Simulation summary

DFT-r2SCAN gives InCu₂ScO₄ (C2/m) (uniaxially strained by -1.5% along [001]) a lattice parameter a of 11.70 angstrom, a cell parameter along the b axis of 3.279 angstrom, a c-axis length of 5.593 angstrom, a ρ of 5.505 g/cc, an average nearest-neighbor distance ⟨dNN⟩ of 1.911 angstrom and a shortest bond length from In to its first coordination sphere of 2.177 angstrom.
DFT-PBE gives LiAg2 (P-62m) a lattice parameter a of 7.765 angstrom, a c-axis length of 2.874 angstrom, a ρ of 7.391 g/cc, an average nearest-neighbor distance ⟨dNN⟩ of 2.718 angstrom, a shortest bond length from Ag to its first coordination sphere of 2.685 angstrom and a longest Ag–neighbour distance in the first coordination sphere of 2.974 angstrom.
optB88-vdW gives In₅Ag₄Au₃ (Cm) (under biaxial strain of -1.5% in the (010) plane) (remark: doubtful) an energy difference ΔE with respect to the unstrained lattice of 3.451 meV per atom.
MACE-MPA-0 (machine-learned potential) predicts that GaInCu₂O₄ (P-3m1) (uniaxial ε_[0001] = +2%, ε⊥ = 0) has an energy difference ΔE with respect to the unstrained lattice of 5.266 meV per atom and an axial stress under uniaxial loading (tensile positive) of 6.372 GPa.
DFT-PBE gives NiCuSn2 (P-3m1) (remark: doubtful: it includes the strain energy of another functional's geometry) an E_form of -0.13 eV per atom.
PBE0@PBE gives lithium niobite (NbLiO₂) (under biaxial strain of +1% in the (0001) plane) a theoretical direct gap Eg,dir of 3.023 eV.
r²SCAN+rVV10 gives Ir₃La (R-3m) (uniaxially strained by +3% along [1-100]) (remark: doubtful: the cells may differ in a second way, such as a distortion that only some of them made, so their differences needn't come from the stated change) a density of states within about 0.4 eV of the Fermi energy of 0.828 states/eV per atom.
DFT-PBEsol gives Cd2Al3InSe8 (C2) an E_form of -0.71 eV per atom.
DFT-r2SCAN gives an atomically thin sheet of GeSnS₂Se₂ (+1.2% uniaxial strain along the shortest lattice vector) a VBM depth below vacuum of 6.35 eV.
DFT-r2SCAN gives ordered GeSe₀.₅Te₀.₅ (Pmn2₁) (remark: doubtful: it includes the strain energy of another functional's geometry) an E_form of -0.09 eV per atom.
PET-OMat-S (machine-learned potential) predicts that an atomically thin sheet of WNbS₄ (strained -1.5% along both in-plane axes) (remark: without LO-TO splitting) has a maximum zone-center phonon frequency (no LO-TO splitting) of 423 cm⁻¹.
DFT-HSE06 gives ZnCuMg₂O₄ (Amm2) a magnetic moment per atom of 0.12 μB/atom.
DFT-PBEsol gives ordered W₀.₇₅Mo₀.₂₅ (R-3m) a ρ of 17.19 g/cc, an average nearest-neighbor distance ⟨dNN⟩ of 2.727 angstrom, a lattice parameter a of 8.902 angstrom, a c-axis length of 2.734 angstrom and a mean Mo-site bond distance (CN = 8) of 2.728 angstrom.
DFT (LDA) gives AlNaSi (P4/nmm) (under biaxial strain of +1% in the (110) plane) a theoretical bandgap energy of 0.00 eV. Experimentally, unstrained AlNaSi (P4/nmm) has a band gap of 0 eV (a metal, no gap).
revTPSS gives TiMgO₃ (C2/m) (under biaxial strain of +3% in the (001) plane) a harmonic mean of the directional hole effective masses of 3.083 m_e.
DFT-PBEsol gives ZrPd4AuZn2 (R-3m) (at 10 GPa) a density of states within about 0.2 eV of the Fermi energy of 0.548 states/eV per atom.
GFN1-xTB (tight binding) gives ZrSi5N8 (I-4) (-1.5% biaxial strain in the (001) plane) a volume per atom of 10.9 Å3/atom.
DFT-HSE06 predicts that a sheet of BiSbSe3 has a theoretical bandgap energy of 1.18 eV.
DFT (LDA) predicts that δ′-Al₃Li (uniaxially strained by +1.5% along [111]) has a theoretical bandgap energy of 0.00 eV.
DFT-PBE gives AlMn₂P₂ (Cmmm) (remark: doubtful) a spin polarization around the Fermi energy of 5.46 %.
DFT-PBE predicts that ZnMg₅O₆ (P2/m) has a volume per atom of 9.7 Å3/atom.
vdW-DF-C09 predicts that Cu3CoNi2P3 (Amm2) has a volume per atom of 11.6 Å3/atom.
PET-MAD-S 1.6 (machine-learned potential) gives Ni2NF (P-4m2) a lowest zone-centre optic mode frequency (negative when imaginary) of 184.8 cm⁻¹.
DFT-PBE predicts that Ta₂O₅ (Cmmm) has a volume per atom of 14.1 Å3/atom. As measured, Ta2O5 (Pmmm) has a volume of 12.73 Å³/atom (diffraction).